Computed values

r2SCAN run on orthorhombic BaNb2O6 [Pmma, #51] finished: volume = 14.1 Å^3/atom; vs expt.: BaNb2O6 (P21/c): volume = 13.86 Å³/atom (diffraction)
HSE06 run on tetragonal AgCs2F6 [I4/mmm, #139] finished: theoretical E_g = 2.16 eV
PBE run on Mg2PtSn [F-43m] finished: mass density = 7.97 g/cc, E_compound − E_competing phases = 192 meV/atom, cohesive energy = 3.28 eV atom⁻¹, DOS at E_F = 0.362 per eV per atom
HSE06 run on trigonal H6KMg2Na [P-31m, #162] finished: volume = 15.5 Å^3/atom
PBE run on L10 CrPd [P4/mmm] finished: largest site-resolved magnetic moment = 2.85 Bohr magnetons, magnetisation μ_0M = 0.00 T, modulus of the electron spin polarization P(E_F) = 0.0 %, energy change from FM to the most stable non-FM ordering = -424 meV per magnetic atom
r2SCAN run on YNiCu4 [P-6m2] finished: formation energy per atom = -0.22 eV atom⁻¹
HSEsol run on KPdAs3 [Cmcm] finished: theoretical smallest direct band-gap energy E_g,dir = 0.81 eV, mass density = 3.77 g/cc, E_compound − E_competing phases = 191 meV/atom
r2SCAN run on orthorhombic CeNiSi2 [Cmcm, #63] finished: formation energy per atom = -0.85 eV atom⁻¹
r²SCAN+rVV10 run on rhombohedral H6INaO7 [R3, #146] finished: mass density = 3.25 g/cc, E_compound − E_competing phases = 37 meV/atom, cohesive energy = 3.38 eV atom⁻¹; vs expt.: density = 3.22 g/cm³
a fit to the RPA's screening (on r²SCAN's bands) run on monoclinic InLiS2 [Cm, #8] finished: screening wavenumber = 1.19 Å⁻¹
PBE run on Nd2TeS2 [P-3m1] finished: volume = 29.2 Å^3/atom; vs expt.: volume = 28.33 Å³/atom (diffraction)
r2SCAN run on orthorhombic B4Ir5Y2 [Fmmm, #69] finished: mass density = 12.97 g/cc, E_compound − E_competing phases = -7 meV/atom, cohesive energy = 7.06 eV atom⁻¹, DOS at E_F = 0.28 per eV per atom